DFT results

With DFT-r2SCAN, we obtain for Y2ZrP3 [I4/mmm] (-0.5% biaxial strain in the (001) plane) an a-axis lattice constant of 3.900 Å, a cell parameter along the c axis of 16.59 Å, a mass per unit volume of 4.763 g/cm3, a ⟨dNN⟩ of 2.720 Å, a min. Zr–1NN distance of 2.681 Å and a distance from zirconium to the furthest atom in its first coordination sphere of 2.758 Å.
Calculations on Mg2Hg2Te3Se [Cm] with DFT-r2SCAN yield a calculated energy gap of 0.91 eV.
Calculations on Be2ZnCdS4 [Pc] with SevenNet-0 (machine-learned potential) yield an E_form of -0.87 eV/atom.
With HISS, we obtain for indium antimonide (InSb) [P4/nmm] (on the lattice of InBi) (remark: doubtful) a N(E) within ~0.2 eV of EF of 0.207 states/eV per atom and a mean magnitude of the group velocity on the Fermi surface of 5.242 10⁵ m/s.
With DFT-r2SCAN, we obtain for Bi2SiO5 [Cmc21] (-2% uniaxial strain along [100]) an a-axis lattice constant of 14.93 Å, a b-axis length of 5.536 Å, a cell parameter along the c axis of 5.350 Å, a mass per unit volume of 7.901 g/cm3, a ⟨dNN⟩ of 1.892 Å and a min. Si–1NN distance of 1.606 Å. Experiment gives Bi2SiO5 (Cmc21) a = 15.19, c = 5.314 Å (on the paper's own axes).
With DFT (LDA), we obtain for NaSr2AcTeSe3 [Pm] an energy of mixing ΔE_mix (reference states: NaSr2AcTe4 and NaSr2AcSe4, both in space group P2/m) of 1.816 meV per atom.
With SevenNet-0 (machine-learned potential), we obtain for NbGaF6 [P312] (+0.8% biaxial strain in the (0001) plane) (remark: doubtful: it relaxed to a cell whose proportions differ from the given one's by over 8%) a V/N of 19.2 Å^3/atom.
With DFT-PBEsol, we obtain for TiRh7 [Fm-3m] a N(E) within ~0.2 eV of EF of 0.854 states/eV per atom.
With DFT (LDA), we obtain for AuAg2Sn [P4/mmm] an E_form of -0.06 eV/atom.
With RS-DDH, we obtain for BAl3P2As2 [Pmm2] a calculated smallest direct gap of 1.480 eV.
With PET-MAD-S 1.6 (machine-learned potential), we obtain for Ga3AlBP5 [R3m] an E_form of -0.40 eV/atom.
With DFT-PBEsol, we obtain for BaSr3Ga4Si4 [P-6m2] an aggregate shear-wave velocity VS of 3.068 km s⁻¹ and a θD from elastic constants of 350.0 K.
With DFT-PBEsol, we obtain for MnFeInGa [Pmmm] (-3% biaxial strain in the (010) plane) (remark: doubtful: it relaxed to a cell whose proportions differ from the given one's by over 8%) a magnetization M of 1.15 Bohr magnetons per atom.
With MS2, we obtain for LiGeP [P3m1] an E_form of -0.32 eV/atom.
Calculations on Mg3SSeTe [Cm] with DFT-HSE06 yield a calculated energy gap of 2.86 eV.
Calculations on Sr2Cr2OTe2F2 [I4/mmm] (at 12 GPa) with DFT-HSE06 yield a magnetization M of 0.89 Bohr magnetons per atom.
With DFT-r2SCAN, we obtain for Mg2CdZn3O6 [P3m1] (-1.6% biaxial strain in the (10-10) plane) a min. optical phonon freq. at Γ (imag. as negative) of 66.97 1/cm, an average high-frequency dielectric constant of 4.218 and a directionally averaged long-wavelength refractive index of 2.054.
Calculations on cubic rubidium magnesium chloride (+0.5% biaxial strain in the (110) plane) with DFT-PBEsol yield a static dielectric constant of 9.6.
With DFT-HSE06, we obtain for TiTa2VC2 [Pm] a N(E) within ~0.2 eV of EF of 0.271 states/eV per atom.
With r2SCAN+rVV10, we obtain for MgSbO2F [P2_1/m] (+2% uniaxial strain along [001]) (remark: without LO-TO splitting) a highest phonon wavenumber at q = 0 (without LO–TO splitting) of 682 1/cm.
With DFT-PBEsol, we obtain for BaGaAlSe4 [P4/nbm] (+1.5% biaxial strain in the (001) plane, other dimensions held) (remark: without LO-TO splitting) a highest phonon wavenumber at q = 0 (without LO–TO splitting) of 389 1/cm.
With DFT-r2SCAN, we obtain for Ge8S3SeTe4 [R-3m] an E_form of -0.04 eV/atom.
With DFT-PBEsol, we obtain for Mg2Zn3S4Te [R3m] (-0.75% biaxial strain in the (0001) plane) a V/N of 22.0 Å^3/atom.
Calculations on WTi2VC4 [Pmm2] with DFT-PBEsol yield a V/N of 10.1 Å^3/atom.
Calculations on Cd2Fe3Si [R-3m] (+2.4% biaxial strain in the (0001) plane) with HSE12s yield a calculated energy gap of 0.00 eV.
With r2SCAN+D3(BJ), we obtain for ordered Ta3Te1.5S0.5 [Amm2] (-2% uniaxial strain along [010]) a distance from sulfur to the furthest atom in its first coordination sphere of 2.605 Å and a mean transverse strain ε_trans of 0.667 %.
With DFT-PBEsol, we obtain for TiNbZn [Imm2] (on the lattice of TiNbAl) an EPC constant λ of 0.378 and an average distance an electron travels between collisions at 300 K of 4.695 nm.
Calculations on InAl2GaO6 [Cm] with DFT-r2SCAN yield a V/N of 10.8 Å^3/atom.
With DFT-r2SCAN, we obtain for Fe7CoN2 [I4/mmm] a min. optical phonon freq. at Γ (imag. as negative) of 105.7 1/cm.
Calculations on KTlH2Cl4 [I422] with r2SCAN+SOC yield a calculated smallest direct gap of 4.016 eV.
With DFT-r2SCAN, we obtain for HfTi2Zr6Ag3 [Cmmm] an average bond length from Ti to its 12 closest atoms of 3.068 Å.
With HSEsol+SOC, we obtain for tantalum diantimonide (TaSb2) [Immm] a calculated energy gap of 0.00 eV. Experimentally, TaSb2 (C2/m) has a band gap of 0 eV (a metal, no gap).